{"formula": "ZrH", "sg": "Pm-3, No. 200", "case": "spin-restricted", "xc": "DFT-r2SCAN", "formation energy from the elements [eV atom⁻¹]": -0.4}
{"formula": "Cs3TlPb4", "sg": "Pmmn", "xc": "DFT-r2SCAN", "magnetic moment per atom [Bohr magnetons per atom]": 0.0}
{"formula": "CuIn2TiO6", "sg": "Pmmn, No. 59", "xc": "r²SCAN+U", "calculated direct gap Eg^dir [eV]": 1.27}
{"formula": "CsNaTe", "sg": "P4/nmm, No. 129", "xc": "DFT-HSE06", "volume per atom [A^3/atom]": 41}
{"formula": "As2S3", "sg": "R3c", "xc": "r²SCAN+rVV10", "volume per atom [A^3/atom]": 26, "experimental value": "As2S3 (P21/c): volume = 23.14 Å³/atom (diffraction)"}
{"formula": "CrF2", "sg": "C2/m", "xc": "DFT-PBE", "volume per atom [A^3/atom]": 17, "experimental value": "CrF2 (P21/c): volume = 12.96 Å³/atom (diffraction)"}
{"formula": "Au4Al", "sg": "P4/m, No. 83", "xc": "DFT-r2SCAN", "volume per atom [A^3/atom]": 18, "experimental value": "Au4Al (P213): volume = 16.59 Å³/atom (diffraction)"}
{"formula": "Tl6VI8", "sg": "Fm-3m", "xc": "r²SCAN+U+rVV10", "formation energy from the elements [eV atom⁻¹]": -0.7}